{"formula": "Sc2NiGa", "sg": "P4/mmm", "case": "(110) surface, 6.8 Å film", "xc": "r2SCAN+rVV10", "surface energy γ [J/m^2]": 1.59}
{"formula": "HfRh3Ge2", "sg": "P63/mmc", "case": "neutral antisite Hf on the Rh sublattice (Hf_Rh) (14-fold site), 36-atom cell", "xc": "DFT (PBEsol)", "N(E) within ~0.4 eV of EF [states/eV per atom]": 0.414}
{"formula": "TaVMoC2", "sg": "R3m", "case": "neutral antisite Mo on the vanadium sublattice (Mo_V), 35-atom cell, from the pure elements", "xc": "r2SCAN meta-GGA", "E_f [eV]": 1.35}
{"formula": "VTaO4", "sg": "I41md", "case": "Zr on the Ta site (Zr_Ta), 1 in 6", "xc": "DFT (PBEsol)", "N(E) within ~0.4 eV of EF [states/eV per atom]": 0.348, "spin polarization near the Fermi level [%]": 95.80, "net μ_spin per cell [Bohr magnetons]": 11, "highest spin magnetic moment among all atomic sites [Bohr magnetons]": 1.503}
{"formula": "(100)-oriented KGaPo2 surface", "sg": "I4/mcm", "case": "8.7 Å film", "xc": "HSE06 hybrid DFT", "avg. NN distance rNN [Å]": 2.958, "vertical distance between the film's topmost and bottommost nuclei [Å]": 7.559, "shortest interatomic distance [Å]": 2.734}
{"formula": "(100)-oriented VPt7 surface", "sg": "I4/mmm", "case": "7.8 Å film", "xc": "MEAM (force field)", "surface energy γ [J/m^2]": 2.43}
{"formula": "ZrTaAlC", "sg": "P63mc", "xc": "r2SCAN meta-GGA", "cell length a [Å]": 3.179, "c-axis length [Å]": 14.29, "ρ_calc [g/cc]": 8.261, "avg. NN distance rNN [Å]": 2.383, "shortest interatomic distance [Å]": 2.182}
{"formula": "LaSi (lanthanum monosilicide)", "sg": "P21/m", "xc": "PET-MAD-S 1.6 (machine-learned potential)", "atomic volume [A^3/atom]": 25.5, "measured": "LaSi (Pnma): volume = 25.16 Å³/atom (diffraction)"}